orthorhombic GeSnSSe [Amm2, orthorhombic], at 6 GPa by r2SCAN → DOS within ~0.2 eV of EF 0.008 states/eV per atom
orthorhombic Zr2CoAuIn [Cmmm, orthorhombic] by PBEsol → cell volume per atom 18 Å³/atom
monoclinic HfTiO4 (hafnium titanate) [Pc, monoclinic] by WC (remark: doubtful: it includes the strain energy of another functional's geometry) → heat of formation -3.3 eV per atom [observed: HfTiO4 (orthorhombic alpha-PbO2 type, disordered, Pbcn): formation enthalpy = -2034 kJ/mol, or -3.513 eV/atom (powder, 298 K, oxide-melt solution calorimetry with tabulated oxide enthalpies)]
hexagonal Co2Pd2SiGe [P-6m2, hexagonal], at 4 GPa by MACE-MPA-0 (machine-learned potential) → cell volume per atom 13 Å³/atom
rhombohedral TaMo [R-3m, rhombohedral] by PBEsol → DOS within ~0.4 eV of EF 0.770 states/eV per atom, relative energy vs. Cmmm ordering -18.86 meV per atom
tetragonal Sc2S2Se [I-4m2, tetragonal], at 3 GPa by GW (G0W0 from PBE) (remark: doubtful: the step to a band edge, which was taken from another method's bands, may not hold here) → computed minimum direct band gap 1.462 eV
trigonal AgCuIn [P3m1, trigonal] by LDA → DOS within ~0.2 eV of EF 0.278 states/eV per atom
B11 TiAg [P4/nmm, tetragonal], (001) in-plane biaxial strain of -0.75% by PBE → a-axis lattice constant 2.890 Å, c-axis lattice parameter 8.302 Å, ρ_calc 7.459 g/cm³, average nearest-neighbor distance 2.838 Å, shortest center-to-vertex distance in the Ag coordination polyhedron 2.890 Å, distance from Ag to its farthest first-shell neighbor 2.962 Å [observed: unstrained TiAg (tP4, P4/nmm): a = 4.11 Å]
Mn2FeCo [P4mm], +1.5% biaxial strain in the (110) plane by PW91 → magnetic moment per atom 1.7 μB/atom
tetragonal MoZrN2 [P4/mmm, tetragonal] by vdW-DF → DOS within ~0.2 eV of EF 0.699 states/eV per atom, mean Fermi velocity ⟨vF⟩ 4.415 10⁵ m/s
rhombohedral TaW2N3 [R32, rhombohedral], (0001) in-plane biaxial strain of +3% by PBEsol → DOS within ~0.2 eV of EF 0.473 states/eV per atom, total energy per atom referenced to zero strain 38.02 meV per atom, mean in-plane stress σ∥ (positive = tensile) 18.83 GPa
Ta3NiC4 [Immm] by PBEsol → ρ_calc 13.26 g/cm³, average nearest-neighbor distance 1.862 Å, a-axis lattice constant 3.139 Å, lattice parameter b 4.417 Å, c-axis lattice parameter 11.73 Å, average distance from the Ta site to its first coordination shell 2.279 Å
monoclinic ZnSnGe2O7 [C2, monoclinic] by r2SCAN → ρ_calc 5.427 g/cm³, average nearest-neighbor distance 1.796 Å, a-axis lattice constant 6.647 Å, lattice parameter b 8.505 Å, c-axis lattice parameter 4.933 Å, β (conventional cell) 104.4 degrees
tetragonal TiMo3Co8 [P-4m2, tetragonal] by PBEsol → cell volume per atom 12 Å³/atom
trigonal TiTaNb2N4 [P3m1, trigonal], (0001) plane strained biaxially by +3%, remaining dimensions unchanged by LDA → computed energy gap 0.0 eV
rhombohedral In2NAs [R3m, rhombohedral] by PBE → cell volume per atom 22 Å³/atom
monoclinic Ga2AlN3 [C2/c, monoclinic] by LDA (remark: doubtful: it includes the strain energy of another functional's geometry) → heat of formation -0.9 eV per atom
monoclinic SnReS4 [P2/m, monoclinic], at the lattice parameters of SnReSe4 by rev-vdW-DF2 → magnetic moment per atom 0.1 μB/atom
β-tridymite SiO2 [P63/mmc] by r2SCAN → CBM effective mass 0.60 mₑ [observed: SiO2 (amorphous): electron mass = 0.5 m_e (film, tunnelling effective mass, thermally grown thin oxide, Fowler-Nordheim tunnelling)]
monoclinic NbPtSe2Te2 [Pm, monoclinic] by r2SCAN+D3(BJ) → a-axis lattice constant 6.196 Å, lattice parameter b 3.701 Å, c-axis lattice parameter 6.378 Å, ρ_calc 7.961 g/cm³, average nearest-neighbor distance 2.615 Å, β (conventional cell) 91.05 degrees
rhombohedral SnPbSeTe [R3m, rhombohedral] by optB88-vdW (remark: doubtful: it includes the strain energy of another functional's geometry) → heat of formation -0.5 eV per atom
As2Te3 (arsenic(III) telluride), two-dimensional crystal, in-plane strain: +4.8%, biaxial by GLLB-SC → direction-averaged hole mass mh (harmonic mean) 0.624 mₑ
orthorhombic SrCaAsI [Pmm2, orthorhombic] by LAK → computed energy gap 1.1 eV
orthorhombic KNaGeAs2 [Ima2, orthorhombic], (001) plane strained biaxially by -1.5%, remaining dimensions unchanged by PBE → total energy per atom referenced to zero strain 2.533 meV per atom, mean in-plane stress σ∥ (positive = tensile) -0.892 GPa
NbW2S6, two-dimensional crystal, in-plane strain: -2%, biaxial by PBE → WF 5.8 eV
cubic MgAg2Cd [Fm-3m, cubic] by PBE → a-axis lattice constant 6.717 Å, ρ_calc 7.725 g/cm³, average nearest-neighbor distance 2.909 Å [observed: a = 6.639 Å (diffraction)]
rhombohedral LuGaAl2O6 [R3, rhombohedral] by PBEsol (remark: doubtful: it includes the strain energy of another functional's geometry) → heat of formation -2.9 eV per atom
BiAuNiSn [P3m1] by PET-OMat-S (machine-learned potential) → C44 30.36 GPa, Hill-averaged Poisson ratio 0.354, longitudinal sound velocity vl (polycrystalline) 3.289 km/s, polycrystalline transverse sound velocity 1.564 km/s, Debye temperature from elastic wave velocities 188.0 K
YScGa2N4 [Cm] by r2SCAN → computed minimum direct band gap 1.732 eV
AlInSb2 [Ima2] by LDA → relative energy vs. P-4m2 ordering 2.995 meV per atom
LuGaPb [Imma] by PBE → heat of formation -0.2 eV per atom
Ru [Fm-3m] by r2SCAN → cell volume per atom 14 Å³/atom [observed: Ru (P63/mmc): volume = 13.57 Å³/atom (diffraction)]